DFT results

* hexagonal yttrium oxide (P3̄m1), (112̄0) facet, 3.6 Å thick film: HSE06@PBE calculated band gap 4.2 eV; vs measured: bulk Y2O3 (bixbyite, Ia-3): band gap 5.5 eV
* ordered Sn₀.₅Si₀.₅O₂ (Pc): PBE0@PBE calculated band gap 5.1 eV
* NbMoS₄ (Cm), sheet, 1L: PBE (remark: doubtful: the gap is so narrow that the bands may be crossed or inverted) calculated band gap 0.1 eV
* SbGaSe2Te, sheet: HSE06@PBE calculated band gap 0.4 eV
* Pb₄CdSTe₄ (R3m), (112̄0) facet, 6.6 Å thick film: r²SCAN calculated band gap 0.5 eV
* SnGeSi4 (P-1): HSE06 calculated band gap 1.0 eV
* K₂PdAs₂ (Cmcm), (100) facet, 9.9 Å thick film: HSE06 (remark: doubtful: the run may have ended in a false, metastable or unconverged electronic or spin state) calculated band gap 0.0 eV
* Be4Se3S (P-43m): PBE+D4 calculated band gap 2.6 eV
* anatase titanium dioxide, (110) facet, 4.0 Å thick film: PBEsol calculated band gap 1.9 eV; vs measured: bulk TiO2 (anatase, I41/amd): band gap 3.2 eV (bulk)
* ZrWC2 (P-6m2), (11-20) surface, 9.1 Å film: PBE calculated band gap 0.0 eV
* fcc gold, (111) facet, 14.1 Å thick film: PBE+SOC calculated band gap 0.0 eV; vs measured: bulk Au (Fm-3m): band gap 0 eV (a metal, no gap)
* Al4HfZrO10 (Amm2): HSE06@PBE calculated band gap 6.9 eV